We ran r2SCAN meta-GGA on triclinic ordered Mg0.5Zn0.5Se0.375S0.625 (space group P1) and found that its mean electronic dielectric constant ε_∞ is 4.738 and its long-wavelength index of refraction (isotropic average) is 2.177.
When rhombohedral KCuCl2 (space group R-3m) is calculated with r2SCAN meta-GGA, the mean electronic dielectric constant ε_∞ is 2.246, the long-wavelength index of refraction (isotropic average) is 1.499 and the birefringence (n_e − n_o) is 0.125.
When rhombohedral SnHfO3 (space group R3m) is calculated with r2SCAN meta-GGA, the mean electronic dielectric constant ε_∞ is 5.208, the long-wavelength index of refraction (isotropic average) is 2.282 and the birefringence (n_e − n_o) is -0.089.
We ran r2SCAN+D3(BJ)-ATM on K2ZrCl2I4 (space group C2/m) and found that its mean electronic dielectric constant ε_∞ is 3.787 and its long-wavelength index of refraction (isotropic average) is 1.946.
We ran DFT (PBEsol) on Zr2TiGeO8 (space group Pmmm) (remark: doubtful) and found that its mean electronic dielectric constant ε_∞ is 5.831 and its long-wavelength index of refraction (isotropic average) is 2.415.
We ran DFT-LDA on rhombohedral FrKF2 (space group R-3m) and found that its mean electronic dielectric constant ε_∞ is 2.395, its long-wavelength index of refraction (isotropic average) is 1.548 and its birefringence (n_e − n_o) is -0.034.
When AlHI (space group Immm) (on the lattice of InHI) is calculated with DFT (PBEsol), the mean electronic dielectric constant ε_∞ is 7.356 and the long-wavelength index of refraction (isotropic average) is 2.712.
When wolframite-type InTaO4 is calculated with N12, the mean electronic dielectric constant ε_∞ is 4.720 and the long-wavelength index of refraction (isotropic average) is 2.172.
When AgPbSeF (space group P4/nmm) (-1.5% biaxial strain in the (001) plane) is calculated with DFT-LDA, the mean electronic dielectric constant ε_∞ is 11.08 and the long-wavelength index of refraction (isotropic average) is 3.329.
We ran GAM on tetragonal YHf2TaO8 (space group I-4m2) (keeping the YGe2TaO8 lattice) and found that its mean electronic dielectric constant ε_∞ is 4.673, its long-wavelength index of refraction (isotropic average) is 2.162 and its birefringence (n_e − n_o) is 0.106.
We ran DFT (PBEsol) on monoclinic Cd4Al2AsPN8 (space group Pm) (remark: doubtful) and found that its mean electronic dielectric constant ε_∞ is 6.170 and its long-wavelength index of refraction (isotropic average) is 2.484.
When orthorhombic ordered BeCdS0.5Te1.5 (space group Pmm2) is calculated with BLYP+D4 (remark: doubtful), the mean electronic dielectric constant ε_∞ is 7.729 and the long-wavelength index of refraction (isotropic average) is 2.780.
When NaLa2TaS6 (space group R3) is calculated with r2SCAN meta-GGA, the mean electronic dielectric constant ε_∞ is 6.584, the long-wavelength index of refraction (isotropic average) is 2.566 and the birefringence (n_e − n_o) is -0.012.
When FrAu2CuSe2 (space group C2/m) (+2% uniaxial strain along [010]) is calculated with DFT (PBEsol) (remark: doubtful), the mean electronic dielectric constant ε_∞ is 6.406 and the long-wavelength index of refraction (isotropic average) is 2.531.
When tetragonal Cs2CaCl2I2 (space group I4/mmm) is calculated with r2SCAN+D4, the mean electronic dielectric constant ε_∞ is 2.870, the long-wavelength index of refraction (isotropic average) is 1.694 and the birefringence (n_e − n_o) is 0.022.
When MgCdSe2 (space group P-4m2) (-1.5% biaxial strain in the (100) plane) is calculated with r2SCAN+D4, the mean electronic dielectric constant ε_∞ is 5.209 and the long-wavelength index of refraction (isotropic average) is 2.282.
We ran DFT (PBEsol) on orthorhombic Ga2BP3 (space group Imm2) (remark: doubtful) and found that its mean electronic dielectric constant ε_∞ is 10.87, its average κ_L at 300 K is 49.14 W/(m·K), its direction-averaged lattice contribution to the thermal conductivity at 300 K with every element isotopically pure is 51.91 W/(m·K) and its long-wavelength index of refraction (isotropic average) is 3.298.
When monoclinic KNa2PO3S (space group Cm) is calculated with r2SCAN+D3(BJ), the mean electronic dielectric constant ε_∞ is 2.644 and the long-wavelength index of refraction (isotropic average) is 1.626.
We ran PBEsol+D3(BJ) on cubic BeZn3S4 (space group P-43m) and found that its mean electronic dielectric constant ε_∞ is 5.904, its long-wavelength index of refraction (isotropic average) is 2.430 and its birefringence (n_e − n_o) is 0.000.
When alpha-ZnP2 (space group P43212) (under +1.5% shear between [001] and [100]) is calculated with r2SCAN+D3(BJ), the mean electronic dielectric constant ε_∞ is 9.014 and the long-wavelength index of refraction (isotropic average) is 3.002. As measured, unstrained ZnP2 (P41212) has a refractive index of 3.28 (single crystal, at 632.8 nm, in the basal plane, 293 K).
When trigonal Al6NP5 (space group P3m1) is calculated with DFT (PBEsol) (remark: doubtful), the mean electronic dielectric constant ε_∞ is 8.353 and the long-wavelength index of refraction (isotropic average) is 2.890.
When triclinic NaZnCdAlSe3S (space group P1) is calculated with r2SCAN+D4, the mean electronic dielectric constant ε_∞ is 5.165 and the long-wavelength index of refraction (isotropic average) is 2.273.
We ran r2SCAN+D3(BJ)-ATM on rhombohedral MgSc2HfO6 (space group R3) and found that its mean electronic dielectric constant ε_∞ is 4.066, its long-wavelength index of refraction (isotropic average) is 2.016 and its birefringence (n_e − n_o) is -0.062.
We ran r2SCAN+D3(BJ) on Sr2PbO4-type Cd2SnO4 (remark: doubtful) and found that its mean electronic dielectric constant ε_∞ is 4.724 and its long-wavelength index of refraction (isotropic average) is 2.173.